Computed values

GGA-PBEsol gives Ni<sub>2</sub>AgAl<sub>4</sub> [R-3m] a volume of 16 Å³ per atom.
HSE predicts that Cu<sub>4</sub>Sc<sub>4</sub>Se<sub>7</sub>S [Imm2] has a computed smallest direct gap of 2.443 eV.
optB88-vdW gives Ti<sub>4</sub>SnSb [P-6m2] a density of states within about 0.2 eV of the Fermi level of 1.154 states/eV per atom.
rev-vdW-DF2 gives Ti<sub>2</sub>NbS<sub>3</sub>Te<sub>3</sub> [P3m1] (constrained to the Hf<sub>2</sub>NbS<sub>3</sub>Te<sub>3</sub> lattice) a density of states within about 0.2 eV of the Fermi level of 0.732 states/eV per atom.
r2SCAN+D3(BJ) gives XeC<sub>2</sub>O<sub>4</sub>F<sub>2</sub> [C2/m] (under 0.5 GPa) a lowest optical phonon at the zone centre (negative if imaginary) of 62.20 cm⁻¹.
GGA-PBEsol predicts that InGa<sub>3</sub>Al<sub>2</sub>As<sub>2</sub>Sb<sub>4</sub> [P1] (P1 ordered phase, 50% dissimilar pairs) has a volume of 28 Å³ per atom.
HSE gives Sr<sub>2</sub>SnO<sub>4</sub> (strontium orthostannate) [Cmce] a computed band gap of 4.6 eV. When Sr2SnO4 (Cmce) is measured, the optical gap is 4.6 eV (roughly, at an unstated temperature, by optical absorption).
rVV10 gives CClN [R3m] a volume of 19 Å³ per atom. As measured, CClN (Pmmn) has a volume of 21.63 Å³/atom (diffraction).